Simulation summary

KNO₃ (space group #160) | GGA-PBE | lowest optical phonon at the zone centre (negative if imaginary) 68.95 cm⁻¹ | mean electronic relative permittivity 2.133 | long-wavelength refractive index (mean over directions) 1.460 | birefringence (extraordinary less ordinary index) -0.202; vs measured: KNO3 (Pnma): refractive index 1.335 (at 589 nm, lower of two listed indices); KNO3 (niter, Pnma): size of the birefringence 0.172 (single crystal, at 589 nm)
RuTe₂ (space group #205) | SevenNet-l3i5 (machine-learned potential) (remark: without LO-TO splitting) | highest zone-center phonon frequency 191 cm-1; vs measured: highest zone-centre phonon 247 cm⁻¹ (single crystal, 80 K, far-infrared reflectance peak)
Al4P3As (space group Amm2), -2.4% biaxial strain in the (001) plane | GFN1-xTB (tight binding) | lowest optical phonon at the zone centre (negative if imaginary) 61.85 cm⁻¹
zinc-blende SnC (space group F-43m) | GGA-PBEsol | volume 15.9 Å³/atom
PbSi11 (space group P3m1) | SevenNet-l3i5 (machine-learned potential) (remark: without LO-TO splitting) | highest zone-center phonon frequency 461 cm-1
FeGa (space group #221) | MACE-MPA-0 (machine-learned potential) | longitudinal speed of sound in a polycrystal 4.287 km/s | transverse speed of sound in a polycrystal 1.903 km/s | elastic Debye temperature 275.6 K
SnSi₂ (space group #8) | GFN1-xTB (tight binding) | volume 24.7 Å³/atom
Cs₂Zn₃N₂S (space group #191) | PET-OMat-S (machine-learned potential) (remark: without LO-TO splitting) | highest zone-center phonon frequency 814 cm-1
rock salt SrSe | HSE06@PBE | calculated smallest direct gap 3.765 eV; vs measured: smallest direct gap 4.47 eV (NaCl type, single crystal, 2 K, direct gap at X point)
AlB2-type MgB2 (space group P6/mmm) | PBEsol+D3(BJ) (remark: without LO-TO splitting) | highest zone-center phonon frequency 707 cm-1
TaWC2 (space group P-3m1) | GGA-PBE | volume 11.2 Å³/atom
In4Al3P7 (space group R3m) | GGA-PBE | density 3.754 g/cm³ | mean distance to the nearest neighbour 2.455 Å | lattice constant a 4.071 Å | lattice constant c 69.99 Å | mean distance from the Al site to its 4 nearest neighbours 2.436 Å
GeF₂ (space group #62), [010] axis strained by +3%, remaining dimensions unchanged | vdW-DF | calculated band gap 4.26 eV
HfSSe, sheet, on the lattice of PtSSe | GGA-PBE | electron affinity 5.03 eV
Al₆P₅As (space group #156) | DFT-LDA | volume 20.4 Å³/atom
PbSi2CGe2 (space group P3m1), on the lattice of SnSi2CGe2 | GGA-PBE | density of states within about 0.4 eV of the Fermi level 0.196 states/eV per atom
MoSTe (space group #160), (0001) biaxial strain, ε = +2.4% | SevenNet-0+D3(BJ) (machine-learned potential) | lowest optical phonon at the zone centre (negative if imaginary) 108.9 cm⁻¹
CuGa₅Se₈ (space group #111), uniaxially strained by -3.6% along [110] | DFT-LDA | energy relative to the unstrained cell 8.885 meV/atom | uniaxial stress, positive in tension -3.608 GPa
delta-GaSe (space group P63mc) | HSE06@PBE | calculated smallest direct gap 1.515 eV; vs measured: GaSe (P63mc): band gap 3.5 eV (film, 1 layer, 77 K, scanning tunnelling spectroscopy)
TaPtSe4 (space group C2/m), at 4 GPa | PBE+D3(BJ) | volume 20.1 Å³/atom
anatase-type ZrO₂ | DFT-LDA | formation energy -3.85 eV/atom; vs measured: ZrO2 (phase not stated): formation enthalpy -1100.6 kJ/mol, or -3.8023 eV/atom (298 K)
B20 PtAl (space group #198), pressurized to 3 GPa | r²SCAN | melting point 1787 K; vs measured: PtAl (P213) at ambient pressure: melting point 1554 °C
B2 AlRu (space group #221) | rSCAN | density of states within about 0.2 eV of the Fermi level 0.764 states/eV per atom | mean Fermi velocity 5.758 10⁵ m/s
Ta₂WMoP₄ (space group #25), uniaxially strained by -1% along [100] | r²SCAN | longest distance from Mo to its first shell of neighbours 2.467 Å | mean transverse strain 0.266 %